* Rb2Al2Se3S [P1]: DFT-PBEsol energy of formation -1.17 eV/atom
* Pt$_4$S$_3$Se$_5$ [Pm], sheet, 1 ML: DFT (LDA) (remark: doubtful) ionization energy 5.95 eV
* WMo$_2$CrC$_4$ [Imm2]: MACE-MPA-0 (machine-learned potential) volume 9.9 Å³/atom
* Y$_7$CoI$_{12}$ [R$\bar{3}$]: MACE-MPA-0 (machine-learned potential) shear modulus (Hill average) 10.10 GPa, Young's modulus (Hill average) 24.45 GPa, elastic constant C11 27.42 GPa, elastic constant C12 7.30 GPa, elastic constant C13 6.14 GPa, elastic constant C33 32.66 GPa
* Pd$_2$CuAl [I4/mmm], (100) surface plane, film thickness 8.0 Å: DFT (r2SCAN) surface energy 1.73 J/m2
* SrIrBN [P4/nmm], (100) surface, 5.6 Å film: DFT (r2SCAN) mean distance to the nearest neighbour 1.891 Å, distance between the film's outermost nuclei 3.680 Å, shortest distance between two atoms 1.341 Å
* TlGaO$_2$ [Ima2], neutral Ar interstitial, 32-atom supercell: DD-RSH-CAM+SOC calculated widest gap near the Fermi level 2.952 eV, calculated gap between filled and empty levels 2.952 eV
* Co$_6$HfSi$_4$ [P$\bar{6}$m2]: DFT (r2SCAN) lattice constant a 6.464 Å, lattice constant c 3.517 Å, density 8.409 g/cm³, mean distance to the nearest neighbour 2.289 Å, mean distance from Hf to its 12 nearest neighbours 2.842 Å
* SrRh$_2$SiGe [I4mm], Ge-site As, 1 out of 5: GAM density of states within about 0.4 eV of the Fermi level 0.407 states/eV per atom
* TiFe$_3$C [Pm$\bar{3}$m], neutral Ti antisite on the Fe site, 35-atom supercell: DFT (r2SCAN) density of states within about 0.4 eV of the Fermi level 0.604 states/eV per atom
* trigonal Li2UBr6 [P-31c], nanosheet, layer count 2: rVV10 (remark: not the ground state) mean distance to the nearest neighbour 2.773 Å, height between the outermost atoms 9.481 Å, mean spacing of the layers 6.314 Å
* 1T-platinum disulphide: r²SCAN+D3(BJ) volume 18.5 Å³/atom; vs measured: volume 18.26 Å³/atom (diffraction)
* SrPd$_2$Al [Pmmn], (100) surface plane, film thickness 8.6 Å: DFT (r2SCAN) density of states within about 0.2 eV of the Fermi level 0.406 states/eV per atom
* tetragonal LiCaUF8 [I-4], tungsten substituting for uranium (WU), 1-in-4 replacement: PBEsol+U+D3(BJ)-ATM (remark: doubtful) calculated widest gap near the Fermi level 2.507 eV
* ScVFe$_4$ [F$\bar{4}$3m]: DFT (r2SCAN) (remark: doubtful) lattice constant a 6.911 Å
* Rb$_4$GaI$_5$ [I4], (100) surface plane, film thickness 5.6 Å: DFT (r2SCAN) calculated smallest direct gap 3.107 eV
* Zn$_8$SSe$_7$ [Cm], neutral S antisite on the Se site (site 5 of 5), 32-atom cell, μ$_i$ = μ$_i$(pure element): DFT (r2SCAN) defect formation energy -0.26 eV
* Ba$_2$ScTaO$_6$ [Amm2], neutral O self-interstitial, 30-atom supercell: DFT (r2SCAN) (remark: doubtful: the cells may differ in a second way, such as a distortion that only some of them made, so their differences needn't come from the stated change) calculated widest gap near the Fermi level 1.674 eV, calculated gap between filled and empty levels 1.674 eV; vs measured: undoped Ba2ScTaO6 (Fm-3m): band gap 4.66 eV (powder, diffuse reflectance)
* K2AgAuTe2 [P-6m2], (11-20) surface, 4.7 Å film: WC (remark: doubtful: it includes the strain energy of another functional's geometry) surface energy 0.39 J/m2
* SiC$_2$N$_4$ [Pn$\bar{3}$m], Si-site Ga, 1 out of 8: TM net spin moment of the cell 0.999 μB, largest spin moment on one atom 0.054 μB
* CuPdBiSe3 [P212121], (001) surface, 13.3 Å film: PET-OMat-S+D3(BJ) (machine-learned potential) surface energy 0.50 J/m2
* BaPd$_6$Si$_4$ [P$\bar{6}$m2], Si-site As (8-fold site), 1 out of 12: DFT-PBEsol substitution energy 0.42 eV
* SnGe3Si2N8 [C2/m]: DFT-PBEsol lattice constant a 10.01 Å, lattice constant b 5.780 Å, lattice constant c 5.844 Å
* ZrNbMoIr [F-43m], Sn substituting for Nb, 12.5% Sn: DFT (r2SCAN) lattice constant a 6.495 Å, mean distance from the doped site to its 8 nearest neighbours 2.859 Å, change in volume per atom 0.438 %
* HfZrPtS$_6$ [P3m1]: r²SCAN+D3(BJ) lattice constant a 3.609 Å, lattice constant c 16.90 Å
* CaCd$_2$ [P6$_3$/mmc], (10$\bar{1}$0) surface plane, film thickness 10.3 Å: v2-sregTM work function 3.24 eV
* NiAg2Al5 [R3m], (11-20) surface, 4.3 Å film: DFT (LDA) (remark: doubtful: the cells may differ in a second way, such as a distortion that only some of them made, so their differences needn't come from the stated change) work function 4.37 eV
* Ca2MgO3 [P-3m1], (11-20) surface, 4.9 Å film: DFT (r2SCAN) surface energy 1.81 J/m2
* HfTiTe$_4$ [Imma], (110) surface plane, film thickness 5.5 Å: PET-OMAD-S (machine-learned potential) surface energy 0.41 J/m2
* Mn2B [I4/mcm], C substituting for B, 1 in 8: DFT (LDA) (remark: doubtful: it includes the strain energy of another functional's geometry) substitution energy 1.54 eV
* Mg2La3Pt2AuIn [Amm2], (010) surface, 19.7 Å film: HISS work function 2.77 eV
* Sc3BC3 [P4/mmm], (110) surface, 4.7 Å film: DFT (r2SCAN) ionization energy 3.54 eV